Simulation summary

Ga<sub>2</sub>AlNAs<sub>2</sub>(100) surface (space group I-4m2), 5.6 Å film by GGA-PBEsol => specific surface energy 0.79 J m-2
PtNiSi (space group Imm2), Co<sub>Ni</sub> center, under +3% of biaxial strain in the (110) plane, 1 in 8 by MACE-MPA-0 (machine-learned potential) => substitution energy 0.27 eV
rock-salt germanium telluride by PET-MAD-S 1.6 (machine-learned potential) => heat of formation -0.02 eV/atom; vs measured: GeTe (R3m): formation enthalpy = -33.5 kJ/mol
VTaO<sub>4</sub>(010) surface (space group Cmmm), 10.1 Å film by GGA-PBE => mean nearest-neighbour distance 1.972 Å, film thickness t from the outermost nuclear positions 9.315 Å, minimum nearest-neighbour distance 1.924 Å
beta-tin nitride(0001) surface, 5.2 Å film by GGA-PBE => mean nearest-neighbour distance 2.024 Å, film thickness t from the outermost nuclear positions 4.683 Å, minimum nearest-neighbour distance 1.958 Å
Ni<sub>2</sub>AsI(11-20) surface (space group P-6m2), 3.7 Å film by GGA-PBE => average DOS within approximately ±0.2 eV of the Fermi level 1.035 states/eV per atom
SiO2 (space group P21), (100) surface, 4.3 Å film by non-SCC DFTB (tight binding) => specific surface energy 0.71 J m-2; vs measured: SiO2 (phase not stated): mean surface energy = 0.3 J/m²
zinc-blende GaSb (space group F-43m) by PET-OMat-S (machine-learned potential) => modulus of rigidity (Hill average) 30.31 GPa, VRH Young's modulus 74.43 GPa, C11 74.32 GPa, C12 31.20 GPa, C44 38.08 GPa, Voigt-Reuss-Hill Poisson ratio ν<sub>VRH</sub> 0.228; vs measured: shear modulus = 35.4 GPa (zincblende, isotropic polycrystal average), Young's modulus = 76 GPa (cubic, 298 K), C11 = 88.87 GPa (single crystal, 293 K, ultrasonic), C12 = 40.33 GPa (cubic, single crystal, 298 K), C44 = 43.3 GPa (cubic, 298 K), Poisson's ratio = 0.3 (sphalerite)
ordered Zn<sub>0.5</sub>Hg<sub>0.5</sub>Se<sub>0.5</sub>Te<sub>0.5</sub>(11-20) surface (space group R3m), 8.6 Å film by r²SCAN => calculated direct band gap 1.438 eV
ZnAg<sub>3</sub>(0001) surface (space group P6<sub>3</sub>/mmc), 11.6 Å film by PBEsol+D3(BJ) (remark: doubtful: it includes the strain energy of another functional's geometry) => specific surface energy 1.68 J m-2
zinc-blende beryllium selenide, V<sub>Se</sub> (q = 0) center, 54-atom cell by GGA-PBEsol => calculated widest band gap in the vicinity of the Fermi level 1.977 eV, calculated HOMO-LUMO gap 1.977 eV; vs measured: undoped BeSe (adamantine, F-43m): band gap = 4.3 eV (300 K)
RuNiGeSi (space group Pm) by GGA-PBE => a 5.541 Å, b 3.118 Å, cell length c 6.365 Å, mass per unit volume 7.868 g/cm^3, mean nearest-neighbour distance 2.384 Å, lattice parameter β (conventional cell) 90.30 deg
yttrium antimonide (YSb), (001) slab, about 9 Å thick, with Lu for the outermost Y by GGA-PBE => WF 4.00 eV
Al2TeSe (space group R3m), sheet, 1 layer by PBE+D3(BJ) (remark: doubtful) => EA 3.59 eV
wurtzite cadmium sulfide(10-10) surface, 3.6 Å film by revPBE+D3(BJ) => IP 5.61 eV; vs measured: CdS (P63mc): ionisation energy = 7.21 eV
AlB2-type VB2 (space group P6/mmm) by GGA-PBE => average volume per atom 7.9 Å³/atom; vs measured: volume = 7.82 Å³/atom (diffraction)